Task: estimate the HSE06@PBE result for monoclinic Cd4Te3S [No. 8].
Answer: theoretical band gap 1.05 eV

Task: estimate the DFT (PBEsol) result for tetragonal SnGeO4 [No. 119] (uniaxially strained by -1.2% along [001]).
Answer: theoretical band gap 1.00 eV

Task: estimate the HSE06@PBE result for MoSSe [P-6m2].
Answer: theoretical band gap 1.18 eV
When MoSSe (P3m1) is measured, the band gap is 1.96 eV (film, 1 layer, 13 K, scanning tunnelling spectroscopy).

Q: What does B3LYP give for berndtite (SnS2) [No. 164] ((0001) biaxial strain, ε = +0.8%)?
A: The theoretical band gap is 2.35 eV.
When unstrained SnS2 (hexagonal, P-3m1) is measured, the band gap is 2.3 eV.